According to r2SCAN, Ag3F8 in P21/c has a mean phonon frequency (Ag) of 176 cm-1 and a mean phonon frequency (F) of 289 cm-1. At the r2SCAN level, SrBiO2F in P21/m shows a mean phonon frequency (Sr) of 139 cm-1, a mean phonon frequency (Bi) of 115 cm-1, a mean phonon frequency (O) of 383 cm-1 and a mean phonon frequency (F) of 204 cm-1. According to r2SCAN+U, cubic Al2Co3Si3O12 in Ia-3d, #230 has a mean phonon frequency (Co) of 149 cm-1, a mean phonon frequency (Al) of 431 cm-1, a mean phonon frequency (Si) of 589 cm-1 and a mean phonon frequency (O) of 518 cm-1. According to r2SCAN, monoclinic KAsOF4 in P2_1/c, #14 has a mean phonon frequency (K) of 117 cm-1, a mean phonon frequency (As) of 337 cm-1, a mean phonon frequency (O) of 530 cm-1 and a mean phonon frequency (F) of 337 cm-1. At the r2SCAN+U level, ZnFeRhO4 in Imma shows a mean phonon frequency (Zn) of 183 cm-1, a mean phonon frequency (Fe) of 236 cm-1, a mean phonon frequency (Rh) of 254 cm-1 and a mean phonon frequency (O) of 472 cm-1. According to r2SCAN+rVV10, monoclinic ordered Ba0.2Ca0.8Te in C2/m, #12 has a mean phonon frequency (Ba) of 92 cm-1, a mean phonon frequency (Ca) of 152 cm-1 and a mean phonon frequency (Te) of 91 cm-1. At the r2SCAN+U level, MgNi2TeO6 in P21/c shows a mean phonon frequency (Mg) of 280 cm-1, a mean phonon frequency (Ni) of 207 cm-1, a mean phonon frequency (Te) of 263 cm-1 and a mean phonon frequency (O) of 470 cm-1. According to r2SCAN+rVV10, rhombohedral CaSb2Te4 in R-3m, #166 has a mean phonon frequency (Ca) of 165 cm-1, a mean phonon frequency (Sb) of 91 cm-1 and a mean phonon frequency (Te) of 90 cm-1. According to r2SCAN+rVV10, tetragonal FeS has a mean phonon frequency of 231 cm-1, a Debye temperature of the mean phonon frequency of 443 K, a widest phonon gap of 68 cm-1, a zero point energy of 42.9 meV/atom and an isochoric specific heat at 298 K of 0.504 J/(g K). As measured, it has a Debye temperature of 253.7 K (single crystal, calorimetric, T^3 term of heat capacity). According to r2SCAN, orthorhombic Y2BaGeN4 in Cmcm, #63 has a mean phonon frequency (Ba) of 103 cm-1, a mean phonon frequency (Y) of 186 cm-1, a mean phonon frequency (Ge) of 258 cm-1 and a mean phonon frequency (N) of 433 cm-1. At the r2SCAN+rVV10 level, monoclinic C4H8BNaO4 in C2/c, #15 shows a mean phonon frequency (Na) of 191 cm-1, a mean phonon frequency (H) of 1696 cm-1, a mean phonon frequency (B) of 869 cm-1, a mean phonon frequency (C) of 812 cm-1 and a mean phonon frequency (O) of 547 cm-1. According to r2SCAN, rhombohedral CsIO3 in R3m, #160 has a mean phonon frequency (Cs) of 63 cm-1, a mean phonon frequency (I) of 188 cm-1 and a mean phonon frequency (O) of 372 cm-1. According to r2SCAN, orthorhombic WCa2SrN4 in Pmn2_1, #31 has a mean phonon frequency (Sr) of 138 cm-1, a mean phonon frequency (Ca) of 225 cm-1, a mean phonon frequency (W) of 192 cm-1 and a mean phonon frequency (N) of 492 cm-1. At the r2SCAN level, orthorhombic Cu2GeS3 in Imm2, #44 shows a mean phonon frequency (Cu) of 120 cm-1, a mean phonon frequency (Ge) of 188 cm-1 and a mean phonon frequency (S) of 269 cm-1. According to r2SCAN, Ag2MgSnS4 in I-4 has a mean phonon frequency (Ag) of 65 cm-1, a mean phonon frequency (Mg) of 253 cm-1, a mean phonon frequency (Sn) of 143 cm-1 and a mean phonon frequency (S) of 242 cm-1. According to r2SCAN+rVV10, NaCl-type BiHo has a mean phonon frequency (Ho) of 94 cm-1 and a mean phonon frequency (Bi) of 90 cm-1. According to r2SCAN+U, olivine CoMgSiO4 has a mean phonon frequency (Mg) of 311 cm-1, a mean phonon frequency (Co) of 212 cm-1, a mean phonon frequency (Si) of 585 cm-1 and a mean phonon frequency (O) of 498 cm-1. At the r2SCAN level, rhombohedral NbSr3NaO6 in R-3c, #167 shows a mean phonon frequency (Na) of 225 cm-1, a mean phonon frequency (Sr) of 142 cm-1, a mean phonon frequency (Nb) of 251 cm-1 and a mean phonon frequency (O) of 372 cm-1. According to r2SCAN, Na6WO6 in R-3 has a mean phonon frequency (Na) of 225 cm-1, a mean phonon frequency (W) of 181 cm-1 and a mean phonon frequency (O) of 420 cm-1. At the r2SCAN level, trigonal Nb2C in P-3m1, #164 shows a mean phonon frequency (Nb) of 207 cm-1 and a mean phonon frequency (C) of 589 cm-1. At the r2SCAN+rVV10 level, PrOI in P4/nmm shows a mean phonon frequency (Pr) of 139 cm-1, a mean phonon frequency (O) of 405 cm-1 and a mean phonon frequency (I) of 78 cm-1. According to r2SCAN, monoclinic KHoC2O6 in C2/c, #15 has a mean phonon frequency (K) of 127 cm-1, a mean phonon frequency (Ho) of 136 cm-1, a mean phonon frequency (C) of 1015 cm-1 and a mean phonon frequency (O) of 500 cm-1. At the r2SCAN level, monoclinic PdP2 in C2/c, #15 shows a mean phonon frequency (Pd) of 161 cm-1 and a mean phonon frequency (P) of 342 cm-1. According to r2SCAN, 8H-SiC has a mean phonon frequency (Si) of 470 cm-1 and a mean phonon frequency (C) of 735 cm-1.